DFT results

When Al0.8In0.2N (alloy, P63mc) is measured, the band gap is 4.44 eV (film, in the basal plane, 300 K, spectroscopic ellipsometry). At the EV93 level, InAl₄N₅ (No. 119) shows a computed E_gap of 2.44 eV.
According to PET-OMat-S (machine-learned potential), Pb₃Sn₂SeTe₄ (No. 166) (+0.8% biaxial strain in the (11-20) plane) has a V/N of 33.7 A^3/atom.
According to MACE-MPA-0 (machine-learned potential), NaInRuH₆ (No. 149) has a bulk modulus B of 57 GPa.
According to PET-MAD-S 1.6 (machine-learned potential), Na₂PbGeTe₄ (No. 121) has a bulk modulus B of 23 GPa.
At the r2SCAN+rVV10 level, alpha-arsenic triselenide (-1% uniaxial strain along [001]) shows an E_strain of 0.661 meV per atom and a uniaxial tensile stress (negative in compression) of -0.800 GPa.
According to DFT-HSE06, YScO4 (Cm) has a V/N of 11.7 A^3/atom.
According to vdW-DF3-opt1, TiMo₇ (No. 123) has a DOS within ~0.2 eV of EF of 0.528 states/eV per atom.
In experiments on NaAgC2 (P4/mmm), the highest zone-centre phonon is 1965 cm⁻¹ (powder, Raman). At the optB86b-vdW level, NaAgC₂ (No. 123) (remark: without LO-TO splitting) shows a highest-frequency Γ mode without LO–TO splitting of 1974 1/cm.
According to WC, RbNaZn₂P₂ (No. 99) has a computed E_gap of 0.50 eV.
At the DFT-HSE06 level, Ba₃MgO (No. 221) (+2% biaxial strain in the (001) plane) shows a V/N of 35.5 A^3/atom.
As measured, unstrained PtS (P42/mmc) has a band gap of 0.64 eV (thermal gap). At the TPSS level, platinum(II) sulfide (No. 131) (-1.6% biaxial strain in the (110) plane) shows a computed E_gap of 0.78 eV.
At the DFT-PBEsol level, CPb₃ (No. 156) (remark: without LO-TO splitting) shows a highest-frequency Γ mode without LO–TO splitting of 494 1/cm.